{"formula": "BaMn2Te3", "sg": "Cmcm", "xc": "r2SCAN meta-GGA", "volume [Å³ per atom]": 31}
{"formula": "CuMn2F6", "sg": "P321", "xc": "r2SCAN meta-GGA", "volume [Å³ per atom]": 12}
{"formula": "Pa2O4S", "sg": "R-3m", "xc": "r2SCAN meta-GGA", "volume [Å³ per atom]": 14}
{"formula": "β-Se2Br2", "xc": "r2SCAN+D4", "volume [Å³ per atom]": 33, "experiment": "volume 32.36 Å³/atom (diffraction)"}
{"formula": "LaNb4O6", "sg": "P4/mmm", "xc": "r2SCAN meta-GGA", "volume [Å³ per atom]": 13}
{"formula": "BaPtS", "sg": "P2_13", "xc": "r2SCAN meta-GGA", "volume [Å³ per atom]": 24}
{"formula": "SrGeN2", "sg": "I-4m2", "xc": "r2SCAN meta-GGA", "volume [Å³ per atom]": 13}
{"formula": "Cs2PtI6", "sg": "Fm-3m", "xc": "rev-vdW-DF2", "volume [Å³ per atom]": 40, "experiment": "volume 40.73 Å³/atom (diffraction)"}
{"formula": "CrTh2VS6", "sg": "P2_1/c", "xc": "r2SCAN meta-GGA", "volume [Å³ per atom]": 21}
{"formula": "Ba2RuO3(BO3)", "sg": "P-42_1m", "xc": "r2SCAN meta-GGA", "volume [Å³ per atom]": 13}
{"formula": "Pd2SeSCl2", "sg": "Cm", "xc": "r2SCAN+rVV10", "volume [Å³ per atom]": 22}
{"formula": "Sr4MnO5", "sg": "Pmn21", "xc": "r2SCAN+U", "volume [Å³ per atom]": 16}
{"formula": "Rb4K2Xe3Te3", "sg": "I4/mmm", "xc": "r2SCAN meta-GGA", "volume [Å³ per atom]": 43}
{"formula": "PdIn", "sg": "P213", "xc": "r2SCAN meta-GGA", "volume [Å³ per atom]": 18}
{"formula": "Sr2RhH5", "sg": "I4mm", "xc": "r2SCAN meta-GGA", "volume [Å³ per atom]": 14}
{"formula": "Ti4SiB", "sg": "P4/nbm", "xc": "r2SCAN meta-GGA", "volume [Å³ per atom]": 14}
{"formula": "Na3PO4", "sg": "P-43n", "xc": "r2SCAN meta-GGA", "volume [Å³ per atom]": 13}
{"formula": "mcbirneyite (Cu3V2O8)", "xc": "r2SCAN meta-GGA", "volume [Å³ per atom]": 12, "experiment": "volume 11.98 Å³/atom (diffraction)"}
{"formula": "BaSrCrF6", "sg": "Pmmm", "xc": "HSE06 hybrid DFT", "volume [Å³ per atom]": 21}
{"formula": "Li2S", "sg": "P6_3/mmc", "xc": "HSE06 hybrid DFT", "volume [Å³ per atom]": 14, "experiment": "Li2S (Fm-3m): volume 15.62 Å³/atom (diffraction)"}
{"formula": "Cu11O6", "sg": "C2/m", "xc": "r2SCAN meta-GGA", "volume [Å³ per atom]": 13}
{"formula": "Ba2ZnO2I2", "sg": "C2/m", "xc": "r2SCAN meta-GGA", "volume [Å³ per atom]": 28}
{"formula": "CuFe3S5", "sg": "P2_1", "xc": "r2SCAN meta-GGA", "volume [Å³ per atom]": 20}
{"formula": "trirutile CoTa2O6", "xc": "r2SCAN+U", "volume [Å³ per atom]": 11, "experiment": "volume 11.43 Å³/atom (diffraction)"}